DFT results

Sn₂Ge₂Te₃Se in Cm / PBE (remark: doubtful: the gap is so narrow that the bands may be crossed or inverted) / calculated energy band gap: 0.11 eV
MgZnO₂(112̄0) surface in R3m, 8.1 Å film / r2SCAN / mean nearest-neighbor separation: 1.917 Å / separation of the film's two opposite outermost atomic planes: 6.445 Å / shortest interatomic distance: 1.847 Å
SnGe₃ in I4̄2d / PBE / volume per atom: 21.9 A^3/atom
rocksalt TiN(0 0 1) surface, 10.6 Å film / PET-OMat-S (machine-learned potential) / surface energy per unit area: 1.13 J m-2
GaAl4P5 in Cm, Ge substituting for Al (site 1 of 2), 1 in 12 / PBE / ΔE_sub: 2.06 eV
ZnHgSTe in P3m1 / MACE-MPA-0 (machine-learned potential) / volume per atom: 28.4 A^3/atom
ZrTiO₄ in P2/c / PBEsol / calculated energy band gap: 2.80 eV [lab value: ZrTiO4 (alloy, Pbcn): band gap = 3.65 eV (diffuse reflectance at room temperature)]
γ-ZnCl₂, atomically thin sheet, 1 layer / PBE+D3 / conduction band minimum below the vacuum level: 3.42 eV